* SnCu2Ca [R-3m, rhombohedral]: DFT (PBEsol) (remark: doubtful) average Fermi velocity 8.058 10⁵ m/s
* MgZn3S4 [P-43m], -4.5% biaxial strain in the (001) plane: hybrid DFT (HSE06) computed direct gap Eg,dir 3.598 eV [experiment: Zn0.75Mg0.25S (alloy, P63mc): band gap = 3.95 eV (film, 300 K, optical transmission)]
* Mo4WNb [P3m1, trigonal]: DFT (PBEsol) volume per atom 15.7 A^3/atom
* CaTe (calcium telluride) [P6_3/mmc, hexagonal], pressure 1.5 GPa, wurtzite (B4) input structure: DFT (r2SCAN) crystal density 3.653 g cm⁻³, mean distance to the closest neighbouring atom 3.065 Å, closest interatomic contact involving calcium 3.065 Å [experiment: CaTe (B1, Fm-3m) at ambient pressure: density = 4.33 g/cm³]
* MgSnO3 (magnesium metastannate) [C2/m, monoclinic]: DFT (PBEsol) volume per atom 11.9 A^3/atom
* In2VZr3C2 [P3m1, trigonal]: DFT (r2SCAN) intrinsic resistivity at 300 K 29.1 μΩ cm
* AlTa2C MAX phase [P6_3/mmc, hexagonal], +1.2% isotropic strain within the (10-10) plane: PET-OMAD-S (machine-learned potential) volume per atom 14.4 A^3/atom
* Pb3Mg2S3Se2 [R-3m, rhombohedral]: HISS computed electronic band gap 1.20 eV